monoclinic Ni$_6$ScC$_2$Te$_2$ in Pm, No. 6 / r2SCAN (remark: doubtful: it includes the strain energy of another functional's geometry) / formation energy: -0.05 eV atom⁻¹
rhombohedral AgAu in R$\bar{3}$m, No. 166 / PBE+rVV10L (remark: doubtful: it includes the strain energy of another functional's geometry) / formation energy: -0.04 eV atom⁻¹; vs lab value: Ag0.5Au0.5 (alloy, Fm-3m): formation enthalpy -0.95 kcal/mol, or -0.0412 eV/atom (solid solution)
NiAs-type chromium antimonide / LDA (remark: doubtful: it includes the strain energy of another functional's geometry) / formation energy: 0.31 eV atom⁻¹; vs lab value: formation enthalpy -6 kJ/mol (give or take 0.028, at 298 K, by direct synthesis calorimetry)
monoclinic As$_2$SSe$_2$ in Cm, No. 8 / MACE-MPA-0+D3(BJ) (machine-learned potential) / formation energy: -0.15 eV atom⁻¹
hexagonal AlNiMn in P6$_3$/mmc, No. 194 / SevenNet-l3i5 (machine-learned potential) / formation energy: -0.43 eV atom⁻¹
rhombohedral BiSnSbTe$_4$ in R3m, No. 160, 2D sheet, 1 layer / PBE (remark: doubtful: it includes the strain energy of another functional's geometry) / formation energy: -0.21 eV atom⁻¹
Cr3Si-type AlMo$_3$ / PET-OMat-S (machine-learned potential) / formation energy: -0.21 eV atom⁻¹
cubic Ni$_4$Hf$_4$SiGe$_3$ in P$\bar{4}$3m, No. 215 / r2SCAN (remark: doubtful: it includes the strain energy of another functional's geometry) / formation energy: -0.82 eV atom⁻¹
orthorhombic Ti$_2$N$_2$FBr in Pmm2, No. 25, 2D sheet, 1 layer / PBE+D3(BJ) / formation energy: -1.80 eV atom⁻¹
CuNi in P4/mmm / PET-OMat-S (machine-learned potential) / formation energy: 0.01 eV atom⁻¹
monoclinic Ni$_3$IrGe$_2$Si$_2$ in Pm, No. 6 / SCAN (remark: doubtful: it includes the strain energy of another functional's geometry) / formation energy: -0.48 eV atom⁻¹
CaZrSi2 in Amm2 / r2SCAN (remark: doubtful: it includes the strain energy of another functional's geometry) / formation energy: -0.61 eV atom⁻¹